PBEsol predicts that Ca2Co2Cu in Immm (spins parallel) has a lattice constant a of 4.277 Å, a lattice constant b of 4.684 Å, a lattice constant c of 8.841 Å, a density of 4.905 g/cm³ and a mean distance to the nearest neighbour of 2.575 Å.
r²SCAN gives IrIn2 in Fddd (uniaxially strained by -2.25% along [100]) a lattice constant a of 5.239 Å, a lattice constant b of 9.986 Å, a lattice constant c of 18.19 Å, a density of 11.78 g/cm³, a mean distance to the nearest neighbour of 2.718 Å and a shortest distance from In to its first shell of neighbours of 2.703 Å.
HSE06+D3 gives C2H6N10O2 in P-1 ((001)-plane biaxial strain: +1%) a lattice constant a of 4.759 Å, a lattice constant b of 6.084 Å, a lattice constant c of 6.783 Å, a density of 1.827 g/cm³, a mean distance to the nearest neighbour of 1.208 Å and a shortest distance from O to its first shell of neighbours of 1.303 Å. In the lab, C2H6N10O2 (P-1) shows a = 4.751, b = 5.91, c = 6.702 Å (single crystal, 298 K, single-crystal X-ray diffraction, on the paper's own axes).
PBEsol gives CsRbSnI6 in I-4m2 (remark: doubtful: the cell may not be fully relaxed) a lattice constant a of 8.157 Å, a lattice constant c of 11.43 Å and a density of 4.797 g/cm³.
r²SCAN gives Ti5CrMn6 in Immm a lattice constant a of 4.153 Å, a lattice constant b of 5.870 Å, a lattice constant c of 12.41 Å, a density of 6.818 g/cm³, a mean distance to the nearest neighbour of 2.494 Å and a shortest distance from Ti to its first shell of neighbours of 2.495 Å.
HSE06 predicts that ordered Ga0.2Al0.8As in I-4m2 (uniaxially strained by +2% along [110]) has a lattice constant a of 4.041 Å, a lattice constant c of 28.19 Å, a density of 3.985 g/cm³, a mean distance to the nearest neighbour of 2.463 Å, a shortest distance from Ga to its first shell of neighbours of 2.467 Å and a longest distance from Ga to its first shell of neighbours of 2.467 Å.
r²SCAN+D3(BJ) predicts that C3H5Cl5NNb in Pna21 has a lattice constant a of 13.38 Å, a lattice constant b of 9.779 Å, a lattice constant c of 7.868 Å, a density of 2.099 g/cm³ and a mean distance to the nearest neighbour of 1.588 Å. Experiment gives it a = 13.627, b = 10.111, c = 7.926 Å (293 K, diffraction, on the paper's own axes).
r²SCAN predicts that RhCu2Al4 in Cmmm has a lattice constant a of 6.078 Å, a lattice constant b of 8.093 Å, a lattice constant c of 4.051 Å, a density of 5.631 g/cm³ and a mean distance to the nearest neighbour of 2.527 Å.